Calculated properties

Sodium replacing calcium in Ca4Sn3Te7 (space group R-3m) was studied in a hydrogen-like model (on r2SCAN+rVV10's band mass) (remark: a hydrogen-like estimate), where its EA − EV equals 0.00 eV and its depth of the defect's deepest level from the nearer band edge equals 0.00 eV. pyrochlore Nd2Zr2O7(331) was studied in r2SCAN, where its surface energy equals 1.3 J/m^2. Within r2SCAN+U, a neutral oxygen-site vacancy in Sn4W4O17 (space group P1) (O-rich) is found to have a formation energy of 1.8 eV. Within r2SCAN, ScOs4Si2 (space group P42/mnm) is found to have a net spin moment of 0.0 μB/atom. ThSi(131) (space group Cmcm) was studied in r2SCAN+rVV10, where its surface energy equals 1.5 J/m^2. Ga2Ge2O7 (space group P21/c) was studied in DD-r2SCANH with spin-orbit coupling, where its Eg^dir − Eg (DD-r2SCANH) equals 0.00 eV. Within r2SCAN+rVV10, PaO2(OH)·3H2O (space group P-1) is found to have a calculated E_gap of 3.5 eV. Experiment gives MoSi2 (I4/mmm) a density of 6.2 g/cm³ (ceramic, true density). MoSi2 (space group Cccm) (no spin) was studied in r2SCAN, where its mass per unit volume equals 6.32 g/cm^3, its cohesion energy equals 5.43 eV/atom and its DOS at the Fermi level equals 0.021 per eV per atom. CaPbCdF6 (space group P3m1) was studied in an optimally tuned hybrid (PBE-based, with a spin-orbit correction), where its offset of the lowest direct gap above the band gap, calculated with the optimally tuned hybrid equals 0.89 eV. BeNiAl3BO8 (space group Pmc21) was studied in r2SCAN+U, where its maximum atomic magnetic moment μ_max equals 1.69 μB, its magnetisation μ0M equals 0.00 T and its energy gain of the FM state over the most stable alternative spin configuration equals -2 meV per magnetic atom. Within DD-r2SCANH, MgTiN2 (space group Pnma) is found to have a calculated E_gap of 1.8 eV. W5Re2O22 (space group C2) was studied in r2SCAN+U+rVV10, where its mass per unit volume equals 6.78 g/cm^3. MgCuAs (space group F-43m) was studied in r2SCAN, where its bulk elastic modulus equals 87 GPa. Ti4ReN5 (space group I4/m) was studied in r2SCAN, where its volume equals 10 Å3/atom. Experimentally, LaVO4 (P21/c) has an optical gap of 3.4 eV (roughly, from a Tauc plot that assumes an indirect gap, at room temperature, by diffuse reflectance, on a polycrystal). tetragonal LaVO4 was studied in DD-r2SCANH with spin-orbit coupling, where its calculated E_gap equals 5.7 eV. Within r2SCAN, MgV10Cu7 (space group C2/m) is found to have a net spin moment of 0.0 μB/atom. Within r2SCAN, L10 CuAu(110) (space group P4/mmm) is found to have a work function of 4.9 eV. Cs4NaSnWO3F9 (space group P3m1) was studied in HSE06, where its calculated direct band gap equals 4.49 eV and its bandgap calculated with spin–orbit coupling (SOC) equals 4.49 eV. Within r2SCAN+rVV10, CsAlTe2 (space group C2/c) is found to have a volume of 39 Å3/atom. Within r2SCAN, K8Ba7Nb8TeS32 (space group P1) is found to have a volume of 30 Å3/atom. Sr16Zr7SbO32 (space group P-1) was studied in r2SCAN0, where its volume equals 15 Å3/atom. ThPt3 (space group P63/mmc) was studied in PBEsol, where its ΔHf equals -1.1 eV/atom. Mg3Ti4Co4Cu3Sb7(3-1-24) (space group R3) (no spin) was studied in r2SCAN (remark: may be polar), where its surface energy equals 1.4 J/m^2. Within HSE06, Ba7Ir2O13 (space group P-1) is found to have a calculated E_gap of 2.1 eV.